CO2 (space group #136) by optPBE-vdW -> mean atomic volume 14.6 Å³ per atom; vs lab value: CO2 (Pa-3): volume = 14.82 Å³/atom (150 K, diffraction)